Computed values

Pb2ZrTiO6 (space group Pmm2), +1.5% biaxial strain in the (010) plane / MACE-MPA-0 (machine-learned potential) (remark: doubtful: it relaxed to a cell whose proportions differ from the given one's by over 8%) / E(ε) − E(0) 2.291 meV atom⁻¹ / mean in-plane stress σ∥ (positive = tensile) 1.599 GPa
Cs4CaPb3Br12 (space group Im-3m) / MACE-MPA-0 (machine-learned potential) / lowest zone-center optical phonon frequency (negative if imaginary) -28.72 cm-1
PdLiO6Cl (space group P312, trigonal) / DFT-PBE / ρ 4.176 g/cc / average nearest-neighbor distance ⟨dNN⟩ 1.804 Å / length of lattice vector a 4.877 Å / lattice constant c 4.726 Å / mean Pd-site bond distance (CN = 6) 1.988 Å
In3PAs2 (space group Imm2, orthorhombic) / PET-OMAD-S+D3(BJ) (machine-learned potential) / ΔE relative to the C2 ordered structure (50% unlike pairs) 0.024 meV atom⁻¹
HfTi4N5 (space group R-3m) / PET-OMAD-S (machine-learned potential) (remark: without LO-TO splitting) / ω_max(Γ) 611 cm-1
tantalum niobium silicide Ta2NbSi6 (space group C222, orthorhombic), -3% biaxial strain in the (001) plane / DFT-PBEsol / cell volume per atom 13.6 Å³ per atom
hcp iridium, +1% biaxial strain in the (0001) plane / DFT-r2SCAN / length of lattice vector a 2.763 Å / lattice constant c 4.397 Å / ρ 21.96 g/cc / average nearest-neighbor distance ⟨dNN⟩ 2.716 Å / shortest Ir–neighbor distance in the first coordination shell 2.716 Å / distance from Ir to its farthest first-shell neighbor 2.763 Å; vs experimental value: unstrained Ir (Fm-3m): density = 22420 kg/m³ (at STP)
Hf3Zr2O10 (space group I4/mmm), +3% biaxial strain in the (001) plane, other dimensions held / MACE-MPA-0 (machine-learned potential) / E(ε) − E(0) 36.86 meV atom⁻¹ / mean in-plane stress σ∥ (positive = tensile) 16.69 GPa
potassium lithium gold sulfide KLiAu2S2 (space group Amm2, orthorhombic) / DFT-PBE / calculated lowest direct band-gap energy E_dir 2.125 eV
chromium niobium sulfide CrNbS4 (space group Cmmm, orthorhombic), -1% uniaxial strain along [001] / DFT-PBEsol / magnetization M 0.40 Bohr magnetons per atom
ruthenium cobalt nickel silicide RuCoNi2Si8 (space group P4mm, tetragonal), -3% biaxial strain in the (100) plane / DFT (LDA) / average DOS within approximately ±0.4 eV of the Fermi level 0.288 states/eV per atom
AuPdIn intermetallic (space group F-43m, cubic) / DFT-PBE / average DOS within approximately ±0.2 eV of the Fermi level 0.434 states/eV per atom / average vF 9.651 10⁵ m/s
h-boron nitride, +0.75% uniaxial strain along [1-100] / rVV10 / E(ε) − E(0) 1.276 meV atom⁻¹ / uniaxial normal stress (compression negative) 6.066 GPa
hafnium tungsten oxide HfWO4 (space group Pc, monoclinic), +1% uniaxial strain along [001] / DFT-PBE / cell volume per atom 11.0 Å³ per atom
Fe2CoPd5 intermetallic (space group P4/mmm, tetragonal), +1.5% biaxial strain in the (100) plane / SCAN / average DOS within approximately ±0.2 eV of the Fermi level 0.454 states/eV per atom / spin polarisation of the electronic states near the Fermi level -47.09 % / maximum local spin moment 3.408 μ_B
YSc2InN4 (space group R3m), +1.5% biaxial strain in the (0001) plane / DFT-PBE / length of lattice vector a 3.366 Å / lattice constant c 31.76 Å / ρ 5.589 g/cc / average nearest-neighbor distance ⟨dNN⟩ 2.329 Å / shortest N–neighbor distance in the first coordination shell 2.281 Å / distance from N to its farthest first-shell neighbor 2.400 Å
V2Ni intermetallic (space group Fm-3m, cubic) / MEAM (force field) / bulk modulus B 148 GPa
rubidium lithium barium selenide RbLi2BaSe4 (space group I4mm, tetragonal) / PET-OMat-S (machine-learned potential) / ΔEf -1.18 eV atom⁻¹
strontium barium ruthenium oxide SrBaRu2O6 (space group P4/mmm, tetragonal) / DFT-r2SCAN / spin polarisation of the electronic states near the Fermi level -59.30 %
CrFeHgZn intermetallic (space group P4mm, tetragonal) / DFT-PBEsol (remark: not the ground state) / length of lattice vector a 3.102 Å / lattice constant c 6.102 Å / ρ 10.57 g/cc / average nearest-neighbor distance ⟨dNN⟩ 2.613 Å / shortest Fe–neighbor distance in the first coordination shell 2.540 Å / distance from Fe to its farthest first-shell neighbor 2.764 Å
lithium manganese niobium oxide LiMnNbO4 (space group P4322, tetragonal) / revPBE / magnetization M 0.71 Bohr magnetons per atom
Ge2BiSbS5 (space group Cm, monoclinic), -1.5% uniaxial strain along [001], other dimensions held / DFT-PBEsol / E(ε) − E(0) 1.947 meV atom⁻¹ / uniaxial normal stress (compression negative) -1.675 GPa
cubic tantalum(IV) carbide, -2.4% biaxial strain in the (001) plane / DFT-PBEsol / cell volume per atom 10.5 Å³ per atom; vs experimental value: unstrained TaC (Fm-3m): volume = 11.04 Å³/atom (diffraction)
Sr2H3I (space group P-3m1, trigonal) / PET-OMat-S (machine-learned potential) / cell volume per atom 20.1 Å³ per atom
Zr3SiO8 (space group P-43m, cubic), +3.6% uniaxial strain along [110] / DFT-PBEsol (remark: doubtful) / hole conductivity effective mass (directional harmonic mean) 2.649 mₑ
orthorhombic molybdenum digermanide, +1% uniaxial strain along [001] / DFT-r2SCAN / distance from Ge to its farthest first-shell neighbor 3.098 Å / average transverse strain -0.227 %
titanium tin sulfide TiSnS4 (space group I-4, tetragonal), +1.5% uniaxial strain along [001] / DFT (LDA) / lowest zone-center optical phonon frequency (negative if imaginary) 72.06 cm-1
magnesium cadmium telluride MgCdTe2 (space group I-42d, tetragonal) / DFT-PBEsol / cell volume per atom 33.8 Å³ per atom
SnSi4Ge5 (space group I-4, tetragonal), -1.6% uniaxial strain along [001] / DFT-PBEsol / cell volume per atom 22.5 Å³ per atom
lutetium gallium niobium oxide Lu4GaNbO10 (space group Cc, monoclinic) / SevenNet-0+D3(BJ) (machine-learned potential) (remark: without LO-TO splitting) / ω_max(Γ) 847 cm-1
Hf3InN4 (space group Pm-3m) / DFT-PBEsol / average DOS within approximately ±0.2 eV of the Fermi level 0.310 states/eV per atom
zinc-blende BP (space group F-43m), +1.5% biaxial strain in the (001) plane / MACE-MPA-0 (machine-learned potential) / lowest zone-center optical phonon frequency (negative if imaginary) 485.0 cm-1